TiCoZn (space group #63), cell parameters taken from ZrCoZn by PBEsol => lowest q = 0 optical phonon frequency ν_opt (minus sign if imaginary) 94.79 cm⁻¹
Zr₅Ta (space group #189), cell parameters taken from Ti₅Ta by HSE06 (remark: without LO-TO splitting) => ω_max(Γ) 278 cm⁻¹
BiN₂F₅ (space group #71) by evGW0@r2SCAN => computed energy gap 7.0 eV
Ba₂MgAl₇ (space group #115), cell parameters taken from Ba₂ZnAl₇ by PBEsol (remark: doubtful) => DOS within ~0.2 eV of EF 0.276 states/eV per atom
Pb2VO4 (space group I4/mmm) by PBEsol+SOC => net magnetization 0.1 μB/atom
CaCu₂SiS₄ (space group #121) by SevenNet-0 (machine-learned potential) => lowest q = 0 optical phonon frequency ν_opt (minus sign if imaginary) 65.42 cm⁻¹
BaSrAg2As2 (space group P-3m1), on the lattice of BaSrAg2P2 by HSE06 => computed minimum direct band gap 0.767 eV
Mo2NiSi2 (space group P4/mbm) by HSE06 => computed energy gap 0.0 eV
Sc₄S₂TeSeH₄ (space group #12) by PET-OMAD-S (machine-learned potential) => compression modulus 101 GPa
YInGa (space group P3m1) by HSE06 (remark: doubtful: it relaxed to a cell whose proportions differ from the given one's by over 8%) => compression modulus 55 GPa
Sn₂ZrF₈ (space group #12) by HSE06 => computed minimum direct band gap 5.081 eV
Ni₂AuGa (space group #123) by HSE12s => computed energy gap 0.0 eV
Zn₂GeSiP₄ (space group #121) by PBEsol => θD from elastic constants 454.5 K
chalcopyrite CuBSe₂, under biaxial strain of -4.5% in the (100) plane, other dimensions fixed by revTPSS => computed minimum direct band gap 1.101 eV
sodium hexachloroplumbate (space group #164) by optB86b-vdW (remark: doubtful: it relaxed to a cell whose proportions differ from the given one's by over 8%) => volume per atom 28 Å³/atom
copper scandium oxide (space group #12) by r²SCAN => volume per atom 13 Å³/atom [expt.: CuScO2 (P63/mmc): volume = 12.77 Å³/atom (50 K, diffraction)]
WPdPt (space group #63), (100) biaxial strain, ε = +1.2% by r²SCAN => distance from W to its farthest first-shell neighbor 2.813 angstrom, lattice strain perpendicular to the (100) planes -0.714 %
Mg₂Cd₃S₅ (space group #160), (0001) biaxial strain, ε = -0.75% by PBEsol (remark: without LO-TO splitting) => ω_max(Γ) 388 cm⁻¹
cubic perovskite BaMoO₃, (001) biaxial strain, ε = +3.6% by LDA (VWN) => computed energy gap 0.0 eV
KCdP (space group #187) by LDA => volume per atom 26 Å³/atom
In₂AlAs₃ (space group #156) by HSE06 => computed minimum direct band gap 0.993 eV
CsRb₂KI₄ (space group #65) by WC => volume per atom 49 Å³/atom
La₆MnZnN₂ (space group #139), (110) biaxial strain, ε = +2.4% by r²SCAN (remark: doubtful: the cell isn't fully relaxed) => DOS within ~0.2 eV of EF 0.745 states/eV per atom, spin polarization near the Fermi level 12.51 %, maximum spin magnetic moment on a single atom 4.526 μB, total energy per atom referenced to zero strain 10.19 meV per atom, average in-plane normal stress (+ tensile, − compressive) 2.221 GPa
LaTaTe₄ (space group #36) by HSE06 => computed energy gap 0.0 eV
Sr₂MnSeO₆ (space group #87), cell parameters taken from Sr₂MnTeO₆ by EV93 => maximum spin magnetic moment on a single atom 2.959 μB
strontium hafnate (space group #63), (010) biaxial strain, ε = +3% by r²SCAN => total (electronic + ionic) dielectric constant 87 [expt.: unstrained SrHfO3 (Pnma): static permittivity = 19 (approximate value)]
VPd₂Zn (space group #123) by HSE06 => single-crystal elastic constant C13 134.6 GPa, single-crystal elastic constant C33 252.2 GPa, single-crystal elastic constant C44 99.57 GPa, Poisson's ratio νH in the Hill approximation 0.304, longitudinal acoustic velocity (polycrystalline average) 5.420 km s⁻¹, transverse acoustic velocity vT in polycrystalline form 2.874 km s⁻¹
MgTiIrGa (space group #216) by r²SCAN => hole effective mass (harmonic mean over directions) 0.678 m_e, G_Hill 63.78 GPa, Young's modulus (Voigt–Reuss–Hill average) 169.2 GPa, single-crystal elastic constant C11 195.6 GPa, single-crystal elastic constant C12 146.0 GPa
CaMg₂La (space group #225) by r²SCAN => room-temperature resistivity 42 μΩ-cm
Ti₄C₃O (space group #65) by HISS => DOS within ~0.2 eV of EF 0.210 states/eV per atom
LiN3 (space group C2/m) by MN12-SX => computed minimum direct band gap 5.645 eV
InPbS₃ (space group #162) by LDA => volume per atom 27 Å³/atom